According to WC, Mo2SSe2Te (P3m1) (+0.5% biaxial strain in the (0001) plane) has a hole effective mass (harmonic mean over directions) of 0.888 m0.

At the r²SCAN level, Cd3SeTe2 (Imm2) ((010) biaxial strain, ε_∥ = +1.5%, ε_⊥ = 0) shows a hole effective mass (harmonic mean over directions) of 0.213 m0 and a direction-averaged in-plane stress σ_ip (positive for tension) of 1.402 GPa.

According to GGA-PBE, NaLaSn2O6 (sodium lanthanum tin oxide) (P4/mmm) (remark: doubtful) has a hole effective mass (harmonic mean over directions) of 1.992 m0.

At the PBE+D3(BJ) level, HgCdTe2 (mercury cadmium telluride) (R3m) (using the PbCdTe2 cell parameters) shows a hole effective mass (harmonic mean over directions) of 0.141 m0.

Experiment gives InSe (gamma-rhombohedral, R3m) a hole mass of 0.17 m_e (along c, quoted measured value from earlier work). According to r2SCAN+D3(BJ)-ATM, beta-InSe (P63/mmc) has a hole effective mass (harmonic mean over directions) of 0.236 m0.

According to GLLB-SC, ZrSiC2 (P63mc) has a hole effective mass (harmonic mean over directions) of 0.942 m0.

At the DFT-LDA level, HfSiO4 (Cmmm) shows a hole effective mass (harmonic mean over directions) of 1.582 m0.

When unstrained PbCsBr3 (Pnma) is measured, the hole mass is 0.24 m_e (single crystal, angle-resolved photoelectron spectroscopy). At the r2SCAN+rVV10 level, orthorhombic PbCsBr3 (Pnma) (+2% [100] uniaxial strain, lateral dimensions fixed) shows a hole effective mass (harmonic mean over directions) of 1.611 m0.

According to rev-vdW-DF2, Sn8SSe5Te2 (Pm) has a hole effective mass (harmonic mean over directions) of 0.272 m0.

According to AM05, Ga2AlPAs2 (P3m1) has a hole effective mass (harmonic mean over directions) of 0.150 m0.

According to DFT-LDA, Sn2ZrTiO6 (tin zirconium titanium oxide) (P4mm) has a hole effective mass (harmonic mean over directions) of 0.454 m0.

According to AM05+U, MnCaC2O6 (R-3) (using the CaMgC2O6 cell parameters) has a hole effective mass (harmonic mean over directions) of 2.446 m0 and a maximum site-projected spin moment of 4.615 μB.

According to DFT-LDA, CsCl-type TlI (Pm-3m) (remark: doubtful) has a hole effective mass (harmonic mean over directions) of 0.261 m0.

At the GGA-PBE level, Al3InP2As2 (Pmm2) shows a hole effective mass (harmonic mean over directions) of 0.244 m0.

According to GGA-PBE, BaPbZr2O6 (barium lead zirconium oxide) (Pm) has a hole effective mass (harmonic mean over directions) of 0.684 m0.

According to vdW-DF-cx, Pb4Sb2S5Te2 (R-3m) (ε_[1-100] = -2.4%, uniaxial) (remark: doubtful: the gap is so narrow that the bands may be inverted) has a hole effective mass (harmonic mean over directions) of 0.098 m0.

According to DFT-LDA, GaTaO4 (gallium tantalum oxide) (P1) has a hole effective mass (harmonic mean over directions) of 1.923 m0 and a configurational energy (P3121 ordering taken as zero) of -56.51 meV per atom.

According to r²SCAN, K3FeF6 (potassium iron fluoride) (Fm-3m) (remark: doubtful) has a hole effective mass (harmonic mean over directions) of 2.806 m0.

At the LAK level, AlB3N2P2 (R3m) (pressurized to 3 GPa) shows a hole effective mass (harmonic mean over directions) of 0.386 m0.

At the TPSS level, In3AlN4 (indium aluminum nitride) (Cm) (-1.5% isotropic strain within the (001) plane) (remark: doubtful: the gap is so narrow that the bands may be inverted) shows a hole effective mass (harmonic mean over directions) of 0.122 m0.

At the GGA-PBE level, Li2NbBiO6 (lithium niobium bismuth oxide) (R3) (+4.5% isotropic strain within the (0001) plane) (remark: doubtful) shows a hole effective mass (harmonic mean over directions) of 3.015 m0.

At the GGA-PBEsol level, Cd2Al3InSe8 (cadmium aluminum indium selenide) (C2) shows a hole effective mass (harmonic mean over directions) of 0.371 m0.

According to mBJ, Pb2BiNbO6 (lead bismuth niobium oxide) (Amm2) ((010) biaxial strain, ε_∥ = -3%, ε_⊥ = 0) has a hole effective mass (harmonic mean over directions) of 0.728 m0.

At the GLLB-SC level, m-ZrO2 (-4.5% isotropic strain within the (001) plane) shows a hole effective mass (harmonic mean over directions) of 1.148 m0.